Br3ClCs2Pd in Amm2 was studied in GGA-PBEsol (remark: without LO-TO splitting), where its highest zone-center phonon equals 304 cm-1. Within sX-LDA, CdO6SiY2 in R-3 is found to have a calculated smallest direct gap of 5.373 eV. Within GGA-PBEsol, WMnFeAl in F-43m is found to have a bulk modulus of 265 GPa. Within PET-OMat-S (machine-learned potential), the barium magnesium oxide BaMgO2 in P4/nmm (remark: doubtful: the cell is unstable against strain in DFT) is found to have an elastic constant C11 of 91.92 GPa, an elastic constant C12 of 161.3 GPa, an elastic constant C13 of 41.21 GPa, an elastic constant C33 of 155.9 GPa and an elastic constant C44 of 38.71 GPa. O in P42/mnm (pressurized to 4.5 GPa) was studied in rVV10 (remark: without LO-TO splitting), where its highest zone-center phonon equals 1544 cm-1. MoRu2 intermetallic in I4/mmm was studied in GGA-PBEsol, where its volume equals 14.1 Å³/atom. Within HSE06, Ta2ZnAl intermetallic in I4/mmm (remark: doubtful) is found to have a mean Fermi velocity of 5.765 10⁵ m/s. Ti2WIn intermetallic in P4/mmm was studied in GGA-PBEsol, where its formation energy equals -0.21 eV/atom. CdWN2 in P63mc was studied in rev-vdW-DF2, where its formation energy equals -0.23 eV/atom. Sc6Bi2PS3 in C2/m was studied in LDA, where its formation energy equals -1.51 eV/atom. the tin lead germanide SnPbGe2 in Pmc21 ((001) plane strained biaxially by +0.8%) was studied in r²SCAN+rVV10, where its density of states within about 0.2 eV of the Fermi level equals 0.066 states/eV per atom, its energy relative to the unstrained cell equals 1.344 meV/atom and its mean in-plane stress, positive in tension equals 0.914 GPa. half-Heusler LuNiSb in F-43m (at 4 GPa) was studied in r²SCAN, where its lowest optical phonon at the zone centre (negative if imaginary) equals 169.6 cm⁻¹, its mean lattice thermal conductivity at 300 K equals 14.39 W/(m K) and its mean lattice thermal conductivity at 300 K with a single isotope of each element equals 14.68 W/(m K). Experiment gives LuNiSb (F-43m) at ambient pressure a thermal conductivity of 5.9 W/(m K) (polycrystal, 300 K, less the electrons' part, laser flash). Within r²SCAN+rVV10, As2BaTe4 in R-3m is found to have a hole mass (harmonic mean over directions) of 0.300 m_e. Within GGA-PBEsol, Sc2SbTe in R-3m is found to have a volume of 24.5 Å³/atom. the cadmium zinc telluride CdZn5Te6 in P3m1 was studied in r²SCANh, where its calculated smallest direct gap equals 2.013 eV. CsHNaP in P3m1 (pressurized to 2 GPa) was studied in PBEsol+D4, where its calculated smallest direct gap equals 1.794 eV. IrCu in P4/nmm was studied in LDA, where its volume equals 12.5 Å³/atom. YBiO2I2 in P4mm (+2% biaxial strain in the (001) plane) was studied in rVV10 (remark: without LO-TO splitting), where its highest zone-center phonon equals 427 cm-1. the niobium nickel boride NbNiB4 in Cmmm was studied in TM, where its density of states within about 0.4 eV of the Fermi level equals 0.386 states/eV per atom. Within PET-OMat-S (machine-learned potential), the tantalum cobalt arsenide TaCo2As2 in P-3m1 is found to have a formation energy of -0.16 eV/atom. Within HSE06, Y2PtTe in R3m is found to have a calculated band gap of 0.00 eV. Within LDA, Cd4SSe3 in Cm is found to have a calculated band gap of 0.44 eV. Within GGA-PBEsol, Cd2Hg2STe3 in Pmm2 (remark: without LO-TO splitting) is found to have a highest zone-center phonon of 233 cm-1. Within r²SCAN, CaMg2Ag2 intermetallic in I4/mmm ((100) plane strained biaxially by +1%) is found to have a lattice constant c of 12.69 Å, a density of 4.316 g/cm³, a mean distance to the nearest neighbour of 2.878 Å, a shortest distance from Ag to its first shell of neighbours of 2.723 Å and a longest distance from Ag to its first shell of neighbours of 2.812 Å. In3Ga2AlP6 in P3m1 was studied in PET-MAD-S 1.6 (machine-learned potential), where its volume equals 23.0 Å³/atom. Within HSE06, the magnesium molybdenum oxide MgMoO4 in C2/c is found to have a calculated band gap of 4.49 eV. In the lab, MgMoO4 (C2/m) shows a band gap of 4.97 eV (single crystal, optical absorption edge). Within r²SCAN, the aluminum niobium oxide AlNbO4 in F-43m (remark: without LO-TO splitting) is found to have a highest zone-center phonon of 1049 cm-1. Within r²SCAN, hexagonal delafossite CuO2Y ([0001] axis strained by +1.6%, remaining dimensions unchanged) (remark: without LO-TO splitting) is found to have a highest zone-center phonon of 705 cm-1. Within r²SCAN, TiRu3 in P63/mmc is found to have a mean distance to the nearest neighbour of 2.656 Å, a lattice constant a of 5.493 Å, a lattice constant c of 4.282 Å and a mean distance from the Ru site to its 12 nearest neighbours of 2.707 Å. Within vdW-DF2, VWAl intermetallic in Cmcm is found to have a volume of 15.4 Å³/atom. Within r²SCAN, As2B4PSb in Pmm2 is found to have a hole mass (harmonic mean over directions) of 0.246 m_e, a shear modulus (Hill average) of 128.6 GPa, a Young's modulus (Hill average) of 293.3 GPa, a Poisson's ratio (Hill average) of 0.141 and a Vickers hardness (empirical estimate) of 19.41 GPa. the strontium calcium zinc chloride SrCaZn2Cl8 in I-4 was studied in DD-PBE0, where its calculated band gap equals 7.36 eV.